First-principles data

crystal	space group	system	theory	remark	result	experiment
Li₂TaNbO₆	Pmm2	-	PBEsol	-	formation enthalpy -2.63 eV per atom	-
Al₃As₂Sb	P3m1	-	PBEsol	-	formation enthalpy -0.29 eV per atom	-
Fe₂CoPdNi₄	Pmmm	-	optB88-vdW	doubtful: it includes the strain energy of another functional's geometry	formation enthalpy -0.04 eV per atom	-
TiS₃	P2₁/m	-	PBE+D3(BJ)	-	incompressibility 47 GPa	-
KCrAs₂O₇	C2	-	revTPSS	-	largest atomic spin magnetic moment 2.751 μB	-
wurtzite HgTe	P6₃mc	-	PET-OMAD-S (machine-learned potential)	-	mean atomic volume 34.6 A^3/atom	HgTe (F-43m): volume = 33.70 Å³/atom (diffraction)
argutite (GeO₂)	-	+2.4% biaxial strain parallel to (001)	PBEsol	without LO-TO splitting	ω_max(Γ) 777 1/cm	unstrained GeO2 (rutile, P42/mnm): highest zone-centre phonon = 870 cm⁻¹ (single crystal, B2g, Raman)
3R-WS2	R3m	-3.6% biaxial strain in the (0001) plane	PET-OMAD-S+D3(BJ) (machine-learned potential)	-	E_strain 47.72 meV/atom; mean biaxial stress (tension positive) -13.59 GPa	-
MgGeSn₄O₆	P4mm	at a pressure of 4.5 GPa	rev-vdW-DF2	doubtful: the gap is so narrow that the bands may be inverted	hole conductivity effective mass (directional harmonic mean) 1.197 m0	-
MgGeN₂	P3m1	applied [11̄00]–[0001] shear of +2.25%	PBEsol	without LO-TO splitting	ω_max(Γ) 817 1/cm	-
V₆Pt₇Ga₁₆	Fm3̄m	-	PBE	-	largest atomic spin magnetic moment 0.990 μB	-
ZrW₃Si₄	Pmm2	under uniaxial strain of +0.5% in the [010] direction	PBEsol	-	lattice constant a 3.088 Å; cell parameter along the b axis 7.698 Å; c 5.158 Å; density 10.23 g/cm³; mean NN distance 2.551 Å; shortest bond length from W to its first coordination sphere 2.491 Å	-
D022 VNi₃	I4/mmm	at a pressure of 1.5 GPa	MACE-MPA-0 (machine-learned potential)	-	mean atomic volume 11.3 A^3/atom	VNi3 (I4/mmm) at ambient pressure: volume = 11.14 Å³/atom (diffraction)
TaMo₂S₃Se₃	P3m1	-	optB88-vdW	-	formation enthalpy -0.94 eV per atom	-
BaSrRu₂O₆	P4/mmm	-4.5% biaxial strain parallel to (001)	WC	doubtful	spin polarization near EF 20.50 %; largest atomic spin magnetic moment 0.480 μB	-
Zr₂TiGeO₈	Cm	-	LDA	doubtful	hole conductivity effective mass (directional harmonic mean) 7.833 m0	-